Simulation summary

(101) RuRh₄Al₅ surface [#123], 8.7-Å-thick slab
functional: optPBE-vdW
work function: 4.18 eV

La3Ag4Sn2Ge2 [C2/m]
functional: HSEsol
density of states within about 0.4 eV of the Fermi level: 0.229 states/eV per atom

(100) In₂AlAs₂Sb surface [#119], 8.6-Å-thick slab
functional: HISS+SOC
ionization potential: 5.24 eV

Ni₇SiAl₈ [#139], small pair separation
functional: TM
density of states within about 0.4 eV of the Fermi level: 0.331 states/eV per atom

(100) Ba₂HgSbBi surface [#36], 9.8-Å-thick slab
functional: WC
ionization potential: 3.66 eV

A15 V3Au [Pm-3n], Ag substituting for V, 1 in 24
functional: PET-OMat-S (machine-learned potential)
substitution energy: 1.09 eV

Ni₄AuIn [#216]
functional: r2SCAN+rVV10
remark: not the ground state; doubtful
density of states within about 0.4 eV of the Fermi level: 0.980 states/eV per atom

Mg2Pd3Sn [P-3m1], (10-10) surface, 3.9 Å film
functional: DFT (PBEsol)
work function: 3.54 eV

(010) CuGa₂AsSe₂ surface [#36], 6.8-Å-thick slab
functional: HSEsol
theoretical band gap: 1.83 eV

Cs₂AuP [#63]
functional: PET-OMat-S+D3(BJ) (machine-learned potential)
shear modulus (Hill average): 7.06 GPa
Young's modulus (Hill average): 18.73 GPa
highest zone-centre vibration of the computed cell: 290.5 cm⁻¹
Poisson's ratio (Hill average): 0.327
longitudinal speed of sound in a polycrystal: 2.142 km/s
transverse speed of sound in a polycrystal: 1.086 km/s

ScCo₂NiC [#123], neutral missing carbon atom (VC), calculated in a cell of 30 atoms
functional: SOGGA
density of states within about 0.4 eV of the Fermi level: 0.568 states/eV per atom

MnCu₂Al Heusler alloy [#225]
functional: DFT (PBEsol)
volume: 12.5 Å³ per atom
experiment: volume 13.17 Å³/atom (diffraction)